We ran LDA on MoOICl3 in P1 (remark: doubtful: the cell and its end members may not have kept one structure) and found that its energy relative to the composition-weighted average of MoOCl4 and MoOI4 in their I4 forms is 11.46 meV per atom.

We ran r2SCAN+SOC on the (110) surface of VZr2N2 in C2/m, No. 12 (8.2 Å slab) (remark: doubtful: it includes the strain energy of another functional's geometry) and found that its surface energy σ is 2.72 J m-2.

When ZrMn2CSi in Cmcm, No. 63 is calculated with HSE06, the N(E) within ~0.4 eV of E_F is 0.396 states/eV per atom, the spin polarization near the Fermi level is 24.08 % and the largest local magnetic moment (spin contribution) is 2.158 Bohr magnetons.

We ran HSE06 on the (100) surface of Mg3Pb4Se7 in C2/m (8.3 Å film) and found that its surface energy σ is 0.30 J m-2.

When the (010) surface of Zn4MgSe4Te in Imm2, No. 44 (8.2 Å slab) is calculated with HSE06, the surface energy σ is 0.34 J m-2.

We ran r²SCAN on the (110) surface of Sn2SrTe3 in Pmc21, No. 26 (8.0 Å slab) and found that its E_vac − E_CBM is 3.37 eV.

We ran r²SCAN on Ru-site Au (AuRu) (14-fold site) in Ru3Nb2Ca in P4/mmm, No. 123 (1 out of 12) and found that its lattice constant a is 3.213 Å, its lattice parameter c is 10.17 Å, its average distance from the dopant site to its 14 nearest neighbors is 2.958 Å and its ΔV_atom/V_atom is 1.560 %.

When the (100) surface of Au5Hf in C2/m, No. 12 (13.2 Å slab) is calculated with PBEsol, the N(E) within ~0.2 eV of E_F is 0.479 states/eV per atom.

We ran r²SCAN on the (100) surface of InAg5Au4 in C2/m, No. 12 (14.5 Å slab) and found that its ⟨d_NN⟩ is 2.848 Å, its film thickness t from the outermost nuclear positions is 13.05 Å and its shortest interatomic distance d_min is 2.798 Å.

When the (101) surface of Rh2CuAl3 in P4/mmm (11.2 Å film) is calculated with HISS (remark: doubtful: it includes the strain energy of another functional's geometry), the surface energy σ is 2.47 J m-2.

We ran PBEsol on Zn3Cd3S2Te3Se in Pm, No. 6 and found that its atomic volume is 26.7 Å³/atom.

We ran PET-MAD-S 1.6+D3(BJ) (machine-learned potential) on AtCl3 in Cmc21, No. 36 and found that its atomic volume is 30.7 Å³/atom.

We ran mBJ on delafossite AgAlO2 in R-3m and found that its theoretical largest E_g near the Fermi energy is 2.257 eV and its theoretical HOMO-LUMO gap is 2.257 eV. In experiments on it, the band gap is 3.2 eV (3-layer polytype, powder, diffuse reflectance).

When Ru substituting for Pt in PtTe in R-3m (1 in 14) is calculated with optB88-vdW, the N(E) within ~0.4 eV of E_F is 0.513 states/eV per atom.

We ran LDA on the (001) surface of Al12Co in Im-3, No. 204 (3.7 Å slab) (remark: doubtful: the k-mesh, or the interpolation on it, may be too coarse) and found that its N(E) within ~0.2 eV of E_F is 0.549 states/eV per atom.

We ran r²SCAN on a (110) slab of Al2NiRh (approximately 12 Å thick, with Co on the outermost Al sites) and found that its N(E) within ~0.2 eV of E_F is 0.565 states/eV per atom, its spin polarization near the Fermi level is -25.14 % and its largest local magnetic moment (spin contribution) is 2.160 Bohr magnetons.

When Ag substituting for Zn in ZnN6 in P1 (1 in 4) is calculated with HSE06, the lattice constant a is 6.268 Å, the b lattice parameter is 6.154 Å, the lattice parameter c is 7.861 Å, the average distance from the dopant site to its 4 nearest neighbors is 2.202 Å and the ΔV_atom/V_atom is 3.179 %.

We ran r²SCAN on Mn2PAs in Pmn21 (remark: doubtful: it includes the strain energy of another functional's geometry) and found that its ΔH_f is -0.36 eV/atom.

When a (001) slab of AlAgZr (slab thickness of about 11 Å, surface indexed in the ordered cell) is calculated with HISS+SOC, the work function is 3.87 eV.

We ran PBEsol on Ge-site Ga (GaGe) in L12 Fe3Ge (1 out of 8) and found that its N(E) within ~0.4 eV of E_F is 0.862 states/eV per atom, its spin polarization near the Fermi level is -51.39 %, its total spin magnetic moment of the cell is 50.73 Bohr magnetons and its largest local magnetic moment (spin contribution) is 2.169 Bohr magnetons.

When a neutral Se antisite on the Zr site (SeZr) in In3TiZr3Se8 in R-3m, No. 166 (30-atom simulation cell) is calculated with LDA, the N(E) within ~0.4 eV of E_F is 0.378 states/eV per atom.

When a (10-10) slab of triiron aluminide (~9 Å slab cut parallel to {10-10} of the hexagonal parent structure, with Ni occupying the outermost Fe sites) is calculated with HSE06, the theoretical bandgap energy is 0.00 eV.

We ran PBEsol on a neutral Ca vacancy defect (VCa) in Ru3Ca2O8 in C2/m, No. 12 (26-atom simulation cell) and found that its mean radial shift ⟨Δr⟩ of the defect's first neighbours (negative if inward) is 0.069 Å and its largest host-atom relaxation distance is 0.176 Å.

We ran PBEsol on the (100) surface of Mg3SSe2 in Immm (3.8 Å film) and found that its E_vac − E_CBM is 3.47 eV.

We ran HSE06 on the (11-20) surface of V2GaC in P63/mmc (7.3 Å film) and found that its N(E) within ~0.2 eV of E_F is 0.379 states/eV per atom.

We ran HSE06 on the (110) surface of La5PtZn4 in P4/mmm (7.8 Å film) and found that its N(E) within ~0.2 eV of E_F is 0.650 states/eV per atom.

We ran MACE-MPA-0 (machine-learned potential) on the (100) surface of tetragonal NbSrO3 (8.5 Å slab) and found that its surface energy σ is 1.01 J m-2.

When a neutral Al antisite on the Fe site (AlFe) in Al9Fe2Ba in P6/mmm, No. 191 (24-atom simulation cell) is calculated with PBEsol, the N(E) within ~0.4 eV of E_F is 0.337 states/eV per atom.

When a neutral interstitial Kr atom (Kr_{i}) in Li2RbSbSe4 in I-42m, No. 121 (64-atom simulation cell) is calculated with HSE06, the theoretical largest E_g near the Fermi energy is 2.280 eV and the theoretical HOMO-LUMO gap is 2.280 eV.

We ran r²SCAN on the (101) surface of CrW2 in I4/mmm, No. 139 (11.6 Å slab) and found that its ⟨d_NN⟩ is 2.548 Å, its film thickness t from the outermost nuclear positions is 10.36 Å and its shortest interatomic distance d_min is 2.437 Å.

We ran r²SCAN on a neutral interstitial Li atom (Li_{i}) in AlNiS2 in I-42d, No. 122 (32-atom simulation cell) and found that its largest host-atom relaxation distance is 2.582 Å.

When Al-site Si (SiAl) (4-fold site) in Al4PtRu in R-3m, No. 166 (1 out of 16) is calculated with HSE06 (remark: doubtful: it includes the strain energy of another functional's geometry), the energy of substitution is 0.07 eV.